Computed values

Task: estimate the Tersoff (force field) result for CSi$_{3}$ (P3m1) (+0.5% uniaxial strain along [0001]).
Answer: volume 14.5 Å^3/atom

Task: estimate the PBE result for La3 Mn4 Si4 Y1 (P4mm).
Answer: volume 20.4 Å^3/atom

Q: What does Tersoff (force field) give for SiGe$_{3}$ (P3m1) (+0.75% biaxial strain in the (0001) plane)?
A: The volume is 22.2 Å^3/atom.

Q: What does PBE give for PbCaTi$_{2}$O$_{6}$ (P4/mmm) (at 8 GPa)?
A: The volume is 11.6 Å^3/atom.

Task: estimate the PBEsol result for TaW2 (Fmmm) (-1.2% uniaxial strain along [001]).
Answer: volume 16.2 Å^3/atom

Task: estimate the PBEsol result for KAg3Se2 (C2/m) (+0.8% biaxial strain in the (010) plane).
Answer: volume 23.3 Å^3/atom
Experimentally, unstrained KAg3Se2 (C2/m) has a volume of 23.98 Å³/atom (diffraction).

Q: What does rev-vdW-DF2 give for Pt$_{4}$S$_{3}$Se$_{5}$ (P3m1)?
A: The volume is 19.6 Å^3/atom.

Task: estimate the PBE result for rutile niobium dioxide.
Answer: volume 12.0 Å^3/atom
Experiment gives NbO2 (I41/a) a volume of 11.68 Å³/atom (diffraction).

Task: estimate the LDA result for Mn$_{2}$FePt$_{3}$ (Cmmm).
Answer: volume 13.1 Å^3/atom

Q: What does MACE-MPA-0+D3(BJ) (machine-learned potential) give for orthorhombic barium indate (+1.5% uniaxial strain along [001])?
A: The volume is 17.5 Å^3/atom.
Measurements on unstrained Ba2In2O5 (Ima2) find a volume of 16.97 Å³/atom (diffraction).

Q: What does MEAM (force field) give for Pt$_{3}$Fe (P4/mmm) (+3.6% biaxial strain in the (001) plane)?
A: The volume is 14.4 Å^3/atom.
Experiment gives unstrained Pt3Fe (Pm-3m) a volume of 14.42 Å³/atom (diffraction).

Task: estimate the LDA result for Mo (Im-3m).
Answer: volume 15.2 Å^3/atom
As measured, it has a volume of 15.59 Å³/atom (diffraction).